DFT results

## Zn2CdMg3Te6 in P3m1, #156
MACE-MPA-0+D3(BJ) (machine-learned potential) results
C44: 11.35 GPa
νH: 0.359
aggregate compressional wave velocity VP: 3.681 km s⁻¹
S-wave velocity of the polycrystalline material: 1.726 km s⁻¹
Debye characteristic temperature from elastic data: 182.2 K

## RuTiTe in F-43m, #216, (111) in-plane biaxial strain of +4.5%, no out-of-plane cell relaxation
rSCAN results
remark: doubtful
electron effective mass m*: 0.72 m_e

## CuPt-ordered In2AsSb
LAK results
remark: doubtful
D(E) averaged from about 0.2 eV below to about 0.2 eV above EF: 0.009 states/eV per atom

## Ti3C2Si MAX phase
PET-OMAD-S (machine-learned potential) results
average volume per atom: 11.7 Å³/atom
experiment: volume = 11.89 Å³/atom (diffraction)

## TiSiO4 in Cmmm, #65, (001) in-plane biaxial strain of -1%
PET-OMat-S (machine-learned potential) results
wavenumber of the lowest-lying optical phonon at the Brillouin zone centre (negative if imaginary): 97.14 1/cm

## α-ThSi2-type LaSi2, +6.75% [110]/[001] shear strain
r²SCAN+D3(BJ) results
D(E) averaged from about 0.2 eV below to about 0.2 eV above EF: 0.430 states/eV per atom

## MoWS3O in P1, #1
CHGNet 0.3.0 (machine-learned potential) results
Debye characteristic temperature from elastic data: 307.6 K

## Si3GeSn2 in Imm2, #44, uniaxially strained by +3% along [010]
PW91+SOC results
theoretical band gap: 0.00 eV

## Ga2InP3 in P3m1, #156, uniaxially strained by -2% along [0001]
GW (G0W0 from PBE) results
theoretical min. direct gap: 1.784 eV

## LiF2H in R-3m
SCAN results
theoretical band gap: 9.11 eV

## PbGe3 in P-6m2, #187
r²SCAN+rVV10 results
E_f: 0.20 eV atom⁻¹

## simple cubic Bi
DFT (PBE) results
D(E) averaged from about 0.2 eV below to about 0.2 eV above EF: 0.564 states/eV per atom
mean Fermi velocity ⟨vF⟩: 16.48 10⁵ m/s

## SnRuSr2O6 in I4/m, #87, external pressure of 2.5 GPa
DFT (PBEsol) results
average volume per atom: 12.4 Å³/atom

## VCrO3 in R3, #146, using the TiVO3 cell parameters
DFT (PBE) results
magnetic moment per atom: 0.49 μB/atom

## marcasite-type FeSe2 in Pnnm, #58, uniaxially strained by -1.5% along [001]
MACE-MPA-0 (machine-learned potential) results
remark: without LO-TO splitting
highest Γ-point phonon frequency: 242 1/cm

## SrPbSiGeO6 in Pmmm, +1.5% biaxial strain in the (001) plane
DFT (PBEsol) results
lattice parameter along the a axis: 3.823 angstrom
b lattice parameter: 5.368 angstrom
cell parameter along the c axis: 5.265 angstrom
crystal density: 7.555 g/cm^3
⟨dNN⟩: 2.011 angstrom
minimum first-shell distance around O: 1.822 angstrom